DFT results

ReVS2Se2 (space group P-6m2, hexagonal)
functional: DFT (LDA)
density of states within about 0.2 eV of the Fermi level: 0.678 states/eV per atom

NaLiNb2O6 (space group R32, rhombohedral)
functional: MACE-MPA-0 (machine-learned potential)
formation energy: -2.57 eV/atom

ZnSc2Se4 (space group I-42m), on the lattice of ZnIn2Se4
functional: DFT (LDA)
mean electron effective mass: 0.60 m_e

AgInO3 (space group R3m, rhombohedral)
functional: DFT-PBE
density of states within about 0.2 eV of the Fermi level: 0.313 states/eV per atom

Be3MnAu3Cd (space group R3, rhombohedral)
functional: PET-OMat-S (machine-learned potential)
formation energy: -0.01 eV/atom

In4Ga2N3As3 (space group Cm)
functional: PBE+SOC
density of states within about 0.4 eV of the Fermi level: 0.131 states/eV per atom

Al2O3 (space group Cmc2_1, orthorhombic)
functional: rSCAN
volume: 13.1 Å³/atom
measured: Al2O3 (R-3c): volume = 8.53 Å³/atom (diffraction)

CdTeMoO6, two-dimensional crystal, in-plane uniaxial ε = +1.5%, ⊥ shortest lattice translation
functional: DFT-PBEsol
ionization energy: 8.03 eV

HfTiTaN3 (space group P-3m1, trigonal)
functional: DFT-PBEsol
volume: 10.4 Å³/atom

rock-salt PbSe
functional: DFT-PBE
volume: 30.0 Å³/atom
measured: volume = 28.45 Å³/atom (120 K, diffraction)

MoTe2, sheet, +4.8% uniaxial strain along a shortest lattice vector, other dimensions held
functional: DFT-PBEsol
electron affinity: 4.05 eV

BiTeI (space group P6_3mc, hexagonal)
functional: r2SCAN+D3(BJ)
density: 6.636 g/cm³
mean distance to the nearest neighbour: 3.118 Å
lattice constant a: 4.360 Å
lattice constant c: 14.09 Å
mean distance from the I site to its 3 nearest neighbours: 3.278 Å
measured: BiTeI (P3m1): density = 6.91 g/cm³ (experimental density)

TaCo2 (space group Fd-3m), -1% biaxial strain in the (111) plane
functional: EAM (force field)
energy relative to the unstrained cell: 2.633 meV/atom
mean in-plane stress, positive in tension: -3.304 GPa

Mo3WS5Se3 (space group P3m1, trigonal), -1.6% (0001) biaxial strain
functional: PBE+D3(BJ)
calculated smallest direct gap: 1.583 eV

CaZn2 (space group P6/mmm, hexagonal), +2% (0001) biaxial strain
functional: DFT-r2SCAN
volume: 21.6 Å³/atom

Co2PtRh (space group Cmmm)
functional: DFT (LDA)
density of states within about 0.2 eV of the Fermi level: 1.557 states/eV per atom
mean Fermi velocity: 2.889 10⁵ m/s
spin polarisation near the Fermi level: -22.87 %
largest spin moment on one atom: 1.707 μB

Mg2Co3Cu3C2 (space group P-4m2, tetragonal), at 5 GPa
functional: WC
density of states within about 0.2 eV of the Fermi level: 0.589 states/eV per atom

AlGaAs2 (space group P-3m1, trigonal)
functional: rVV10
formation energy: -0.03 eV/atom

SnSi3O8 (space group C2/m), +2% biaxial strain in the (010) plane
functional: rigid-ion Morse (force field)
energy relative to the unstrained cell: 9.465 meV/atom
mean in-plane stress, positive in tension: 7.829 GPa

cubic perovskite CsCdF3 (space group Pm-3m), -0.8% biaxial strain in the (001) plane
functional: DFT-PBE
mean electron effective mass: 0.41 m_e

K2CuAs (space group Cmcm, orthorhombic)
functional: DFT-PBE
lowest optical phonon at the zone centre (negative if imaginary): 62.25 cm⁻¹

Li2V6TlO12 (space group P-3)
functional: DFT-r2SCAN
largest spin moment on one atom: 1.520 μB

Ge8SSe7 (space group Cm, monoclinic), +2.4% (001) biaxial strain
functional: optB88-vdW
mean electron effective mass: 0.28 m_e

HgLaTe2 (space group R-3m, rhombohedral)
functional: DFT-PBE
density of states within about 0.2 eV of the Fermi level: 0.666 states/eV per atom
mean Fermi velocity: 3.300 10⁵ m/s

Al4As2NSb (space group Pm, monoclinic)
functional: PET-OMat-S (machine-learned potential)
bulk modulus: 70 GPa

CuMnSb (space group I-4m2, tetragonal)
functional: rev-vdW-DF2
remark: doubtful: the average over energy may be far from the value at the Fermi level itself, and can even change the other way
density of states within about 0.4 eV of the Fermi level: 0.423 states/eV per atom

fluorite-type CoSi2, -3% (001) biaxial strain
functional: DFT-PBEsol
density: 5.163 g/cm³
mean distance to the nearest neighbour: 2.293 Å
shortest distance from Si to its first shell of neighbours: 2.293 Å
longest distance from Si to its first shell of neighbours: 2.293 Å
strain normal to the (001) plane: 4.140 %
measured: unstrained CoSi2 (C1, Fm-3m): density = 4.98 g/cm³

Cd5PbS6 (space group Cm, monoclinic), lattice fixed to that of Cd5HgS6
functional: PBE0@PBE
calculated band gap: 2.51 eV

HAlO2 (space group Pmn21)
functional: PBE0
calculated smallest direct gap: 8.564 eV

Ag2InTaO5 (space group P4mm, tetragonal)
functional: DFT-PBEsol
remark: doubtful
density of states within about 0.2 eV of the Fermi level: 0.063 states/eV per atom

SiO2 (space group P6_522, hexagonal), uniaxial [0001] strain of -0.75%
functional: BKS (force field)
volume: 18.1 Å³/atom
measured: unstrained SiO2 (P3121): volume = 12.62 Å³/atom (diffraction)

W3MoO12 (space group P4mm, tetragonal), -1.5% (001) biaxial strain
functional: DFT-PBEsol
lattice constant a: 5.241 Å
lattice constant c: 7.997 Å
density: 6.346 g/cm³
mean distance to the nearest neighbour: 1.811 Å
shortest distance from Mo to its first shell of neighbours: 1.724 Å
longest distance from Mo to its first shell of neighbours: 1.873 Å